| formula | space group | case | functional | remark | result | experimental value |
|---|---|---|---|---|---|---|
| Pb₂Sn₂SeTe₃ | Pmmm, orthorhombic | - | MACE-MPA-0 (machine-learned potential) | - | bulk modulus K 39 GPa | - |
| BAl₅N₅P | P3m1, trigonal | - | LDA | doubtful | electron effective mass m* 0.66 m_0 | - |
| cubic Laves phase ZrZn₂ | - | external pressure of 5 GPa | GGA-PBEsol | - | lowest zone-center optical phonon frequency (negative if imaginary) 108.0 1/cm | - |
| SrSnHf₂O₆ | P4/mmm, tetragonal | external pressure of 4 GPa | GGA-PBEsol | - | a-axis lattice constant 4.083 Å; cell length c 8.171 Å; crystal density 8.036 g/cc; average nearest-neighbor distance 2.208 Å; minimum first-shell distance around Hf 2.042 Å; distance from hafnium to the furthest atom in its first coordination sphere 2.044 Å | - |
| calcite-type ZnCO₃ | - | - | RPBE | - | lowest zone-center optical phonon frequency (negative if imaginary) 147.1 1/cm | - |
| Sr2LaIn | Fm-3m | - | PET-OMat-S (machine-learned potential) | - | mean atomic volume 38.3 Å³/atom | - |
| Li₁₆Sb₂N₈O | R3̄, rhombohedral | - | SevenNet-0 (machine-learned potential) | - | mean atomic volume 10.0 Å³/atom | - |
| Ba₂LaAu₃O₆ | P4/mmm, tetragonal | - | GGA-PBE | doubtful: it includes the strain energy of another functional's geometry | ΔE_f -1.59 eV atom⁻¹ | - |
| rock-salt LiH | - | - | GGA-PBEsol | - | ε_s 14.2 | static permittivity = 12.9 (table mostly at 300 K) |
| GaBNAs | Pmn2₁, orthorhombic | cell parameters taken from GaBNP | r²SCAN | - | average nearest-neighbor distance 1.759 Å; average distance from the As site to its 3 nearest neighbors 2.023 Å | - |
| CdGa2As2 | Cmmm | - | PET-OMAD-S (machine-learned potential) | - | ΔE_f 0.10 eV atom⁻¹ | - |
| Nb₃AsP₂ | Cm, monoclinic | (010) in-plane biaxial strain of +2% | GGA-PBEsol | - | mean atomic volume 16.4 Å³/atom | - |
| CrNbO₄ | Cmcm, orthorhombic | cell parameters taken from CrVO₄ | r²SCAN | - | calculated band gap 1.78 eV | unstrained CrNbO4 (alloy, P42/mnm): band gap = 2.39 eV (UV-vis diffuse reflectance) |
| GaAl₄Sb₅ | Imm2, orthorhombic | - | GGA-PBEsol | doubtful | relative permittivity ε_r (electronic contribution, averaged over directions) 13.09; n_∞ (orientational average) 3.618 | - |
| GeSi₃ | P3m1, trigonal | +0.8% axial strain in the [0001] direction | GGA-PBEsol | without LO-TO splitting | highest optical phonon frequency at Γ 487 1/cm | Si0.75Ge0.25 (diamond-type random alloy, Fd-3m): highest zone-centre phonon = 502 cm⁻¹ (film, 300 K, Raman scattering) |
| Fe₃O₄ | I4₁md, tetragonal | - | GGA-PBEsol | - | crystal density 5.335 g/cc; average nearest-neighbor distance 1.874 Å; a-axis lattice constant 5.822 Å; cell length c 8.503 Å; average distance from the Fe site to its 4 nearest neighbors 1.946 Å | Fe3O4 (cubic, Fd-3m): density = 5180 kg/m³ (293 K) |
| AgAuCu2Sn4 | P3m1 | - | SevenNet-l3i5 (machine-learned potential) | - | mean atomic volume 21.6 Å³/atom | - |
| CuAl₃ | Pm3̄m, cubic | - | GGA-PBEsol | - | lowest zone-center optical phonon frequency (negative if imaginary) 113.6 1/cm | - |
| tetragonal LaOF | P4/nmm, tetragonal | -3.6% axial strain in the [110] direction | HSE06@PBE | - | calculated lowest direct band-gap energy E_dir 7.014 eV | - |
| β-quartz GeO₂ | - | - | HSE06@PBE | - | calculated band gap 5.19 eV | GeO2 (rutile, P42/mnm): band gap = 4.68 eV |
| 2H-SnS₂ | - | [112̄0], [0001] shear strain component = +2.25% | PBE+D3(BJ) | without LO-TO splitting | highest optical phonon frequency at Γ 333 1/cm | unstrained SnS2 (P-3m1): highest zone-centre phonon = 339 cm⁻¹ (single crystal, room-temperature far-infrared reflectivity) |
| Pb₄SSeTe₂ | Pmm2, orthorhombic | (001) in-plane biaxial strain of -1.6% | GGA-PBE | doubtful | hole conductivity effective mass (directional harmonic mean) 0.121 m_0 | - |
| V₂Al₅ | P4/mbm, tetragonal | (001) in-plane biaxial strain of +1% | rev-vdW-DF2 | - | density of electronic states g(E) within roughly 0.4 eV on either side of the Fermi level 0.602 states/eV per atom | - |
| wolframite NiWO₄ | - | (001) in-plane biaxial strain of -0.75% | GGA-PBE | - | maximum local spin moment 1.548 μB; strain-induced change in total energy 1.209 meV/atom; ⟨σ_∥⟩ (tension positive) -2.063 GPa | NiWO4 (P2/c): ordered moment = 2.25 μB (for Ni, by neutron diffraction, on a single crystal) |
| Rb₂MnTe₂ | Ibam, orthorhombic | - | PET-OMat-S (machine-learned potential) | - | mean atomic volume 41.0 Å³/atom | volume = 39.08 Å³/atom (diffraction) |
| Sc₃InN₄ | C2/m, monoclinic | (001) in-plane biaxial strain of -1.5% | GGA-PBE | - | calculated band gap 0.98 eV | - |
| Al₄PAs₃ | Pmm2, orthorhombic | cell parameters taken from Ga₄PAs₃ | GGA-PBEsol | - | average nearest-neighbor distance 2.407 Å; average distance from the Al site to its 4 nearest neighbors 2.426 Å | - |
| Bi₄Sb₂Te₉ | - | 2D sheet | PBE+D3 | doubtful | valence band maximum below the vacuum level 5.14 eV | - |
| Ga3AlN4 | P3m1 | +1% biaxial strain in the (10-10) plane | r2SCAN+rVV10 | - | mean atomic volume 11.2 Å³/atom | - |
| HfZrO₄ | Cmmm, orthorhombic | - | LAK | - | calculated lowest direct band-gap energy E_dir 4.230 eV | - |
| GeSi₂O₆ | C222, orthorhombic | - | GGA-PBEsol | - | calculated band gap 4.33 eV | - |
| Sn6SiC5 | Cm | at 2 GPa | r²SCAN | - | mean atomic volume 17.1 Å³/atom | - |